DFT results

formula & space group & system & method & volume [Å³/atom] & experimental value \\
\hline
Ca$_2$TiSiO$_6$ & #225 & - & r²SCAN+U & 10.2 & volume = 10.17 Å³/atom (diffraction) \\
FeThI5Br & P1 & - & r²SCAN+U+rVV10 & 42.0 & - \\
Cs$_2$AgScCl$_6$ & #225 & - & r²SCAN+rVV10 & 27.9 & - \\
ScTiTaB$_6$ & #187 & - & DFT (PBE) & 9.2 & - \\
Cs$_3$CuCoO$_5$ & #12 & - & DFT (PBEsol) & 22.8 & - \\
BaAlBO$_4$ & #14 & - & r2SCAN meta-GGA & 12.7 & - \\
Tl$_3$ScF$_6$ & #15 & spin polarisation off & r2SCAN meta-GGA & 18.8 & - \\
GdAuSi & #194 & - & DFT (PBE) & 21.4 & - \\
AgCuSe & P212121 & - & r²SCAN+rVV10 & 18.6 & AgCuSe (Pmmn): volume = 17.57 Å³/atom (diffraction) \\
Na2C2O5 & P21 & - & r2SCAN meta-GGA & 11.5 & - \\
potassium chlorate(V) & #160 & - & DFT (PBE) & 18.3 & KClO3 (P21/m): volume = 17.05 Å³/atom (diffraction) \\
high-temperature trivanadium pentoxide & - & - & r2SCAN meta-GGA & 10.1 & volume = 10.17 Å³/atom (diffraction) \\
Tl(PF6)Ar2 & P-3m1 & - & r2SCAN meta-GGA & 20.8 & - \\
Mg$_2$Ni$_5$O$_4$F$_6$ & #166 & - & r²SCAN+U & 10.7 & - \\
MgRuGe & #129 & - & r2SCAN meta-GGA & 17.2 & - \\
Pb3(CO3)2(OH)2 & C2 & - & r²SCAN+rVV10 & 12.2 & - \\
Pb$_4$HgS$_5$ & #5 & - & r²SCAN+rVV10 & 25.9 & - \\
K$_2$MnIrO$_6$ & #225 & - & DFT (PBE) & 11.7 & - \\
Li$_2$ClF & #166 & - & r2SCAN meta-GGA & 12.3 & - \\
NaCaPt$_2$As$_2$ & #26 & - & r2SCAN meta-GGA & 20.9 & - \\
Ba$_2$YAlSe$_5$ & #11 & - & r²SCAN+rVV10 & 29.9 & - \\
MnRhIr & P4/mmm & - & r2SCAN meta-GGA & 13.7 & - \\
AgTa2F12 & P-1 & - & r²SCAN+rVV10 & 13.9 & volume = 14.84 Å³/atom (diffraction) \\
NaLi$_2$B$_2$O$_4$F & #15 & - & r2SCAN meta-GGA & 9.6 & - \\